Formula; Symmetry; Case; experiment; Theory; Remark; Result
Co2CO; #187; -; -; MS2; -; "density of states within about 0.2 eV of the Fermi energy 0.375 states/eV per atom; mean carrier speed at the Fermi energy 1.529 10⁵ m/s; degree of spin polarisation around EF -67.33 %; maximum atom-resolved spin moment 1.196 μB"
ordered SnHf0.5Ti0.5O3; #107; -; -; DFT (PBEsol); -; mean atomic volume 13.3 Å³ per atom
cadmium metastannate; #155; (0001)-plane biaxial strain: +3%; -; MACE-MPA-0 (machine-learned potential); without LO-TO splitting; maximum zone-center phonon frequency (no LO-TO splitting) 576 cm⁻¹
La2Ti3AuSi4; #115; -; -; DFT-LDA; -; ΔHf -0.73 eV/atom
Ba2SrTi3O9; Cmmm; -1.6% uniaxial strain along [100]; -; r2SCAN meta-GGA; -; computed Eg^dir 2.268 eV
CSi3; #5; -; -; DFT (PBE); -; mean C-site bond distance (CN = 4) 1.830 angstrom
AuCu2AsSe3S; Cm; +1.5% uniaxial strain along [001]; -; DFT (PBE); -; "unit cell dimension a 8.101 angstrom; b-axis lattice constant 7.962 angstrom; unit-cell parameter c 5.657 angstrom; volumetric mass density 6.080 g/cm³; average nearest-neighbor distance 2.374 angstrom; distance from sulfur to the closest atom in its first coordination shell 2.277 angstrom"
lithium bisulfide; #40; -; -; GW (G₀W₀@PBE); -; computed band-gap energy 5.77 eV
8H-zinc monosulfide; -; -; "ZnS (cubic, F-43m): electronic permittivity = 5.13; ZnS (phase not stated): refractive index = 2.37 (mean index); ZnS (wurtzite, P63mc): size of the birefringence = 0.004 (single crystal, at 1400 nm)"; r2SCAN meta-GGA; -; "lowest zone-centre optic mode frequency (negative when imaginary) 33.97 cm⁻¹; average ε∞ 5.423; polarization-averaged long-wavelength refractive index 2.329; optical birefringence (extraordinary minus ordinary) 0.007"
LiYCu4; #216; -2.25% [110] uniaxial strain; -; DFT (PBEsol); -; "density of states within about 0.2 eV of the Fermi energy 0.587 states/eV per atom; strain energy per atom 1.882 meV atom⁻¹; tension-positive uniaxial stress -2.201 GPa"
Ga6AlN2As5; #8; -; -; PBEsol+D3(BJ); -; ΔHf -0.30 eV/atom
ordered Ba0.5Sr0.5TiO3; #6; +2.25% uniaxial deformation along [010], cell otherwise fixed; -; rigid-ion Morse (force field); doubtful; "strain energy per atom 4.314 meV atom⁻¹; tension-positive uniaxial stress 4.754 GPa"
NbSi7C8; #156; -; -; GFN1-xTB (tight binding); -; computed band-gap energy 0.00 eV
beta-GaSe; P63/mmc; -; highest zone-centre phonon = 306.4 cm⁻¹ (hexagonal layered (beta), single crystal, Raman scattering); PBE+D3(BJ); without LO-TO splitting; maximum zone-center phonon frequency (no LO-TO splitting) 304 cm⁻¹
ordered YGa0.5Al0.5N2; #74; Imma-type order, 62% pairs of dissimilar atoms; -; AM05; doubtful: it includes the strain energy of another functional's geometry; energy relative to the P2/m ordering 71.82 meV atom⁻¹
CuPt-ordered Ga0.5Al0.5As; -; -; -; r2SCAN meta-GGA; -; mean atomic volume 23.4 Å³ per atom
GeBiSbSe4; -; isolated sheet; -; DFT-LDA; -; lowest zone-centre optic mode frequency (negative when imaginary) 38.81 cm⁻¹
Ba2LaTaO6; #12; (001)-plane biaxial strain: -2%; -; PBEsol0; -; computed Eg^dir 5.907 eV
MgCdZnO3; #156; +0.75% [1-100] uniaxial strain; -; PBE0; -; computed band-gap energy 3.20 eV
WPBr; #187; constrained to the WPI lattice; -; PBE+D3(BJ); -; "average nearest-neighbor distance 2.560 angstrom; mean Br-site bond distance (CN = 3) 2.672 angstrom"
BiScN2; #12; -; -; DFT (PBE); -; electron band mass 0.45 m_0
HoFe6Ge6; #63; -; -; DFT (PBE); -; "unit cell dimension a 8.160 angstrom; b-axis lattice constant 17.68 angstrom; unit-cell parameter c 5.108 angstrom"
TaSbSe5; #6; -; -; MACE-MPA-0 (machine-learned potential); -; lowest zone-centre optic mode frequency (negative when imaginary) -34.59 cm⁻¹
YAl5N6; #156; (11-20)-plane biaxial strain: +4.5%; -; HSE06@PBE; -; computed Eg^dir 3.546 eV